DFT results

crystal  symmetry  case  experiment  theory  atomic volume [Å3/atom]
Sc₂Ru₃Ni intermetallic  R3̄m  -  -  LDA  14.8
ZrSn₂S₂Se₄  P3̄m1  -  -  optB88-vdW  25.7
ordered Ge₀.₂₅Si₀.₇₅  P4̄m2  -1.5% biaxial strain in the (001) plane  -  GFN1-xTB (tight binding)  22.2
magnesium zinc chloride MgZn₂Cl₆  C2/m  -  -  rVV10  21.9
In₂S₂Te  Cc  -  -  r²SCAN  31.2
calcium lead selenide CaPbSe₂  P4/mmm  -  -  rSCAN  28.0
wurtzite InAs  -  -1.6% uniaxial strain along [0001]  unstrained InAs (F-43m): volume 27.79 Å³/atom (diffraction)  GFN1-xTB (tight binding)  27.9
strontium gallium aluminum silicide Sr₂Ga₃Al₄Si  P4̄m2  -  -  GGA-PBEsol  20.7
InGa₂BAs₃P  Cm  -  -  HSE  21.0
ZnReO3  R-3  -  -  r2SCAN+rVV10  10.2
Li2HgGeTe4  I-42m  -  -  r²SCAN  31.2
rocksalt LiCl  Fm3̄m  -  volume 17.00 Å³/atom (diffraction)  LDA  15.3
Ti₂PtAgAl₂ intermetallic  P6̄m2  -  -  EAM (force field)  17.1
Ti2TaAl3  Cmmm  -  -  N12  15.9
Rb2LiTeH  P4/mmm  -  -  PET-OMat-S (machine-learned potential)  30.7
magnesium europium arsenide Mg₂EuAs₂  P3̄m1  -0.5% biaxial strain in the (0001) plane  -  HSE  24.5
AgScGa intermetallic  P6₃/mmc  -  -  PET-OMat-S (machine-learned potential)  18.7
Li₃Ti₃Ir₃SnSi₂  Imm2  +1.5% biaxial strain in the (100) plane  -  r²SCAN  14.2
ordered GaP₀.₆As₀.₄  I4̄m2  -  -  GFN1-xTB (tight binding)  23.0
YNaSTe  R3m  -  -  GGA-PBEsol  26.9
lutetium gold germanide LuAuGe  P6₃mc  +1% uniaxial strain along [1-100]  unstrained LuAuGe (P63mc): volume 19.68 Å³/atom (diffraction)  PET-OMAD-S (machine-learned potential)  19.5
Ni₂AuIn₂ intermetallic  P3m1  -  -  r²SCAN  16.8
ZrTa₂Ru₆In₃ intermetallic  Cmmm  -  -  N12  16.1
GaB3As3Sb  P3m1  -  -  LDA  16.4